| Formula | Symmetry | Case | Functional | Remark | Result | measured |
|---|---|---|---|---|---|---|
| (110)-oriented WGeSi surface | I4mm | 7.0 Å thick film | PBE | - | nearest-neighbor distance averaged over all atoms 2.553 Å; slab thickness d between the centres of the outermost atoms 5.114 Å; smallest interatomic separation 2.500 Å | - |
| ordered Ge₂.₅Si₀.₅N₄ | I4̄ | - | r2SCAN | - | lattice parameter a 6.766 Å; unit-cell parameter c 6.707 Å | - |
| (001)-oriented Fe₄Ni surface | I4/mmm | 14.2 Å thick film | revPBE | doubtful: it includes the strain energy of another functional's geometry | specific surface energy 2.6 J/m^2 | - |
| Nb₄SiGe₂Sn₃ | Imm2 | - | PBEsol | - | volume per atom 21 Å3/atom | - |
| Ti₂CoNiSi₈ | Cmmm | Sc(Ti) center, on 1 of 4 sublattice sites | LDA | - | density of electronic states g(E) within roughly 0.4 eV on either side of the Fermi level 0.390 states/eV per atom | - |
| InGa₂AlO₆ | Cm | - | PBEsol | - | mixing energy relative to Ga₃AlO₆ and In₃AlO₆ in the Cm structure -9.462 meV/atom | - |
| GeSb₂STe₃ | R3m | sheet, 1 layer thick | rev-vdW-DF2 | - | electron effective mass 0.11 m₀ | - |
| (110)-oriented cubic barium chloride surface | Fm3̄m | 7.7 Å thick film | r2SCAN | doubtful: it includes the strain energy of another functional's geometry | specific surface energy 0.3 J/m^2 | - |
| GeHf₂O₆ | C222 | - | optB88-vdW | - | calculated energy band gap 4.3 eV | - |
| W3S3TeSe2 | Cm | - | PET-OMAD-S+D3(BJ) (machine-learned potential) | - | softest optical mode frequency at q = 0 (negative if unstable) 129.5 cm-1 | - |
| Ba₂NaAgCu₂O₄ | P1̄ | - | AM05 | - | electron effective mass 1.07 m₀ | - |
| zirconium nitride (ZrN) | P6₃/mmc | (101̄0)-oriented surface, 11.0 Å thick film | PBE | - | density of electronic states g(E) within roughly 0.2 eV on either side of the Fermi level 0.383 states/eV per atom | - |
| hafnium monosilicide (HfSi) | - | (10-10) film, ca. 13 Å thick, outermost silicon exchanged for carbon | PBE | - | nearest-neighbor distance averaged over all atoms 2.585 Å; out-of-plane distance between the outermost atoms 10.37 Å; shortest interatomic distance between a substituted site and the remainder of the film 2.390 Å | - |
| ordered SnS₀.₅Se₁.₅ | P2/m | Sb(Sn) center (site 3 of 4), Sb doping level: 12.5% | PBE+D3(BJ) | doubtful | net spin magnetisation per cell 0.334 μB; maximum local spin moment 0.043 μB | - |
| Hf₂CO | R3̄m | Nb(Hf) center, on 1 of 14 sublattice sites | PBEsol | - | lattice parameter a 3.219 Å; unit-cell parameter c 15.83 Å; ⟨d⟩ from the doped site to its 6 NNs 2.308 Å; relative change in volume per atom -0.452 % | - |
| alpha-TiCl3 | R-3 | Sn substituting for Ti, 25% Sn | HSE06 | - | net spin magnetisation per cell 2 μB; maximum local spin moment 0.902 μB | - |
| (010)-oriented VCoSi surface | Pnma | 5.3 Å thick film | r2SCAN | - | work function 4.8 eV | - |
| ordered Si₂.₅Ge₁.₅C | Cm | Sb(Ge) center (site 2 of 3), on 1 of 9 sublattice sites | LDA | - | density of electronic states g(E) within roughly 0.4 eV on either side of the Fermi level 0.123 states/eV per atom | - |
| SnGeSi | P3m1 | - | PBEsol | - | density of electronic states g(E) within roughly 0.4 eV on either side of the Fermi level 0.107 states/eV per atom | - |
| (100)-oriented rutile hafnium oxide surface | P4₂/mnm | 4.8 Å thick film | HSE06@PBE | - | ionisation energy 8.9 eV | - |
| inverse perovskite Ca₃SnO | - | neutral V(Sn) center, 35-atom host supercell, chemical potentials taken from the elemental phases | PBE+D3(BJ) | doubtful: it includes the strain energy of another functional's geometry | energy of formation 4.6 eV | - |
| SnSSe | Cm | Te(Se) center (site 1 of 3), on 1 of 9 sublattice sites | PBE+D3(BJ) | - | calculated largest spacing between adjacent energy levels near the Fermi level 0.626 eV; calculated highest occupied to lowest unoccupied eigenvalue gap 0.626 eV | SnSSe (alloy, P-3m1): band gap 1.59 eV (nanostructure, diffuse reflectance) |
| cesium strontium bromide (CsSrBr₃) | Pnma | (001)-oriented surface, 4.0 Å thick film | WC | - | CBM depth below vacuum 1.4 eV | - |
| (100)-oriented LiSc surface | P4/nmm | 4.8 Å thick film | PBEsol | - | work function 3.0 eV | - |